{"formula": "(112̄0)-oriented TiNbC₂ surface", "sg": "R3̄m, No. 166", "case": "7.7 Å slab", "xc": "DFT-PBEsol", "workfunction [eV]": 3.9}
{"formula": "SiSe₂", "sg": "Ibam, No. 72", "xc": "PBE+D3(BJ)", "V/N [Å3/atom]": 27, "expt.": "volume = 28.28 Å³/atom (diffraction)"}